Crystal & Space group & Case & observed & Functional & Remark & Result \\
\hline
Zr$_{2}$Sn$_{3}$PtSe$_{6}$Te$_{6}$ & #8 & - & - & rVV10 & - & calculated energy gap 0.00 eV \\
ordered Mg$_{0.5}$Zn$_{0.5}$S$_{0.75}$Te$_{0.25}$ & #8 & (010)-oriented surface, 8.0 Å thin film & - & HSE12 & - & calculated smallest valence-to-conduction band gap at the same k-point 3.855 eV \\
CaMg$_{4}$Pd$_{2}$ & #136 & (001)-oriented surface, 6.6 Å thin film & - & r2SCAN+rVV10 & - & vacuum work function 3.72 eV \\
NiV2Se6 & C2/m & - & - & r2SCAN+D3(BJ) & - & V/N 19.6 Å3/atom \\
PbSn$_{2}$Te$_{3}$ & #71 & - & - & DFT (r2SCAN) & - & a 4.543 angstrom; unit-cell parameter b 6.426 angstrom; c-axis lattice parameter 13.65 angstrom; theoretical density 6.898 g/cm3; mean NN distance 3.188 angstrom; shortest interatomic distance d$_{min}$ 3.178 angstrom \\
Mg2YGa4 & C2/c & (100) surface, 8.1 Å film & - & HISS & - & vacuum work function 3.89 eV \\
BaMg2S3 & Immm & (010) surface, 7.7 Å film & - & HSEsol & - & calculated energy gap 2.45 eV \\
wurtzite GaP & #186 & $\mathrm{Se_{Ga}}$, sublattice concentration 1/24 & GaP (P63mc): band gap 2.19 eV (nanostructure, film, 10 K, photoluminescence excitation) & r2SCAN+D3(BJ) & - & calculated max. energy gap near E$_{F}$ 0.495 eV; calculated HOMO-LUMO energy gap ΔE$_{HL}$ 0.000 eV \\
BaCuBiAs & #129 & neutral $\mathrm{As_{Cu}}$, 32-atom supercell, referenced to the pure elements & - & DFT (r2SCAN) & - & defect formation enthalpy ΔH$_{f}$ 0.74 eV \\
ordered SrPt$_{2}$Ga$_{0.5}$Al$_{1.5}$ & #21 & $\mathrm{Ba_{Sr}}$, sublattice concentration 1/6 & - & DFT (PBEsol) & - & energy of substitution 0.43 eV \\
Ta$_{2}$CSeTe & #156 & 2D sheet, 1L & - & HSE06+D3(BJ) & doubtful: it includes the strain energy of another functional's geometry & formation enthalpy -0.65 eV per atom \\
ordered Mg$_{0.5}$Cd$_{0.5}$S & #26 & (010)-oriented surface, 7.0 Å thin film & - & DFT (LDA) & doubtful: it includes the strain energy of another functional's geometry & specific surface energy 0.50 J/m2 \\
SrPdAg4 & F-43m & neutral Ag-on-Pd antisite, 24-atom cell, from the pure elements & - & DFT (PBEsol) & - & defect formation enthalpy ΔH$_{f}$ -0.07 eV \\
Pd$_{3}$In & #221 & - & - & HISS & - & density of states N(E) averaged over approximately E$_{F}$ ± 0.2 eV 0.363 states/eV per atom; avg. Fermi velocity v$_{F}$ 6.652 10⁵ m/s \\
K$_{3}$TaNb$_{2}$O$_{9}$ & #6 & - & - & DFT (r2SCAN) & - & calculated max. energy gap near E$_{F}$ 2.432 eV; calculated HOMO-LUMO energy gap ΔE$_{HL}$ 2.432 eV \\
NbRhNi & #38 & (010)-oriented surface, 3.6 Å thin film & - & hybrid DFT (HSE06) & - & vacuum work function 4.08 eV \\
HfTiSe2Te2 & Cm & sheet, 1 layer & - & rVV10 & - & density of states N(E) averaged over approximately E$_{F}$ ± 0.2 eV 0.289 states/eV per atom \\
SrAu$_{6}$Ge & #166 & - & - & DFT (LDA) & - & density of states N(E) averaged over approximately E$_{F}$ ± 0.2 eV 0.315 states/eV per atom \\
TiNbC & #160 & $\mathrm{Si_{C}}$ (site 2 of 2), sublattice concentration 1/8 & - & r2SCAN+SOC & - & energy of substitution 3.09 eV \\
Pb$_{6}$Se$_{5}$Te & #164 & (10$\bar{1}$0)-oriented surface, 3.8 Å thin film & - & PET-OMAD-S (machine-learned potential) & - & specific surface energy 0.47 J/m2 \\
In2Al2Se3S & Cm & - & - & DFT (r2SCAN) & - & formation enthalpy -0.83 eV per atom \\
Sr6IrRhC6P4N2 & Pm & - & - & PET-OMat-S (machine-learned potential) & - & bulk modulus 31 GPa \\
ordered In$_{0.25}$Ga$_{0.75}$P$_{0.25}$As$_{0.75}$ & #160 & (11$\bar{2}$0)-oriented surface, 10.1 Å thin film & - & HSEsol+SOC & - & calculated energy gap 1.35 eV \\
Sc$_{5}$Co$_{4}$Ga & #123 & (110)-oriented surface, 6.6 Å thin film & - & hybrid DFT (HSE06) & - & vacuum work function 4.09 eV \\
Sr2SCl2 & C2/m & - & - & r2SCAN+D3(BJ) & - & polycrystalline shear modulus in the Voigt-Reuss-Hill approximation 11.83 GPa; Young's modulus E in the Hill approximation 30.02 GPa; Hill-averaged Poisson ratio 0.269 \\
Mg$_{2}$Ir$_{2}$Si & #127 & (100)-oriented surface, 9.1 Å thin film & - & r2SCAN+SOC & - & specific surface energy 1.90 J/m2 \\
VWRhPt & #47 & - & - & hybrid DFT (HSE06) & - & density of states N(E) averaged over approximately E$_{F}$ ± 0.4 eV 0.403 states/eV per atom \\
Zr$_{3}$VS$_{8}$ & #166 & 2D sheet, 2L & - & r2SCAN+D3(BJ) & - & mean NN distance 2.472 angstrom; vertical distance between the top and bottom atoms 8.914 angstrom; mean interlayer distance 5.951 angstrom \\
ZrPdIn$_{2}$ & #123 & (110)-oriented surface, 9.1 Å thin film & - & rev-vdW-DF2 & - & density of states N(E) averaged over approximately E$_{F}$ ± 0.2 eV 0.640 states/eV per atom \\
IrAl$_{5}$ & #140 & - & - & hybrid DFT (HSE06) & - & density of states N(E) averaged over approximately E$_{F}$ ± 0.4 eV 0.224 states/eV per atom \\
Ni$_{3}$Se$_{4}$O$_{10}$Cl$_{2}$ & #12 & $\mathrm{Bi_{Se}}$, sublattice concentration 1/8 & - & mBEEF & not the ground state; doubtful: it includes the strain energy of another functional's geometry & energy of substitution 0.81 eV \\
CaLa$_{2}$ZrO$_{6}$ & #14 & (010)-oriented surface, 9.0 Å thin film & - & DFT (PBEsol) & - & specific surface energy 1.02 J/m2 \\